Calculated properties

According to HSE12, trigonal Hg5CdTe6 (space group P3m1, #156) (+0.8% uniaxial strain parallel to [0001]) has a calculated minimum direct band gap of 0.303 eV.

According to WC, WZ indium monophosphide (biaxial ε_∥ = -1.6%, (11-20) plane) has a calculated minimum direct band gap of 0.681 eV. Experimentally, InP (P63mc) has a band gap of 1.42 eV (nanostructure, 300 K, photoluminescence).

According to HSE, trigonal thallium aluminum molybdate (space group P-3m1, #164) (in the CsAlMo2O8 lattice) has a calculated minimum direct band gap of 5.566 eV.

According to DFT-LDA, h-boron nitride (space group P63/mmc, #194) (-1.5% uniaxial strain parallel to [1-100]) has a calculated minimum direct band gap of 4.504 eV. In the lab, BN (hexagonal (h-BN), P63/mmc) shows a smallest direct gap of 6.4 eV (film, 300 K, photocurrent spectroscopy).

At the HSE level, hexagonal zinc telluride (space group P6422, #181) ([0001]–[1-100] shear strain: +6.75%) shows a calculated minimum direct band gap of 1.236 eV, an energy difference ΔE with respect to the unstrained lattice of 11.19 meV per atom and a σ_shear of 2.021 GPa. When unstrained ZnTe (F-43m) is measured, the band gap is 2.26 eV.

At the DD-RSH-CAM+SOC level, tetragonal ZrKCs2OH5 (space group I4mm, #107) (-0.5% uniaxial strain parallel to [100]) shows a calculated minimum direct band gap of 5.349 eV.

According to DD-RSH-CAM, half-Heusler IrTiSb (space group F-43m, #216) (-2.4% uniaxial strain parallel to [110]) has a calculated minimum direct band gap of 2.281 eV. As measured, unstrained IrTiSb (F-43m) has a smallest direct gap of 2.4 eV (powder, diffuse reflectance).

At the evGW0@PBEsol level, orthorhombic SnHf2GeO8 (space group C222, #21) shows a calculated minimum direct band gap of 5.190 eV.

At the GGA-PBEsol level, rhombohedral NbRb3SeTe3 (space group R3m, #160) (biaxial ε_∥ = -1.2%, (0001) plane) shows a calculated minimum direct band gap of 1.151 eV.

According to PBEsol+D3(BJ), rhombohedral Cd5Mg2Se7 (space group R3m, #160) has a calculated minimum direct band gap of 0.798 eV.

According to HSE, hexagonal Lu2CS (space group P63/mmc, #194) (remark: doubtful) has a calculated minimum direct band gap of 1.125 eV.

According to HSE06+D3(BJ), AgAlSSe (space group Pm) has a calculated minimum direct band gap of 1.227 eV and a hole effective mass (harmonic mean over directions) of 0.600 m_e.

According to HSE, Sr2RuH6 (space group Fm-3m) (+3% biaxial strain in the (001) plane, other dimensions held) has a calculated minimum direct band gap of 3.603 eV.

At the HSE level, tetragonal Ge2Si (space group I41/amd, #141) shows a calculated minimum direct band gap of 1.116 eV.

According to evGW0@r2SCAN, monoclinic Ga2HgS2Se2 (space group C2, #5) (pressure: 1 GPa) has a calculated minimum direct band gap of 2.496 eV.

According to HISS+SOC, tetragonal K2GeCl6 (space group I4/m, #87) ([100]–[001] shear strain: +1.5%) has a calculated minimum direct band gap of 3.920 eV.

At the GW (G0W0@HSE06) level, tetragonal VNO5 (space group P4/nmm, #129) shows a calculated minimum direct band gap of 3.845 eV.

At the r²SCAN level, Ga2Si2O7 (space group Fd-3m) (on the lattice of In2Si2O7) shows a calculated minimum direct band gap of 1.947 eV.

According to GAM, trigonal Zn2NaRbAs2 (space group P-3m1, #164) has a calculated minimum direct band gap of 0.149 eV.

At the GGA-PBEsol level, orthorhombic B3PAsSb (space group Imm2, #44) (pressure: 3 GPa) shows a calculated minimum direct band gap of 0.451 eV.

According to HSE, HgZnSe2 (space group Cm) (at 2 GPa) has a calculated minimum direct band gap of 1.009 eV.

At the HSE level, monoclinic InK2RbCl4 (space group P2/m, #10) (biaxial ε_∥ = -0.75%, (001) plane) shows a calculated minimum direct band gap of 4.399 eV.

According to M08-HX, In3Al3PAs5 (space group P3m1) has a calculated minimum direct band gap of 3.944 eV.

According to HSE, tetragonal Sc2Sr3O6 (space group I4/mmm, #139) (+2.4% biaxial (001) strain at constant perpendicular cell length) has a calculated minimum direct band gap of 4.055 eV.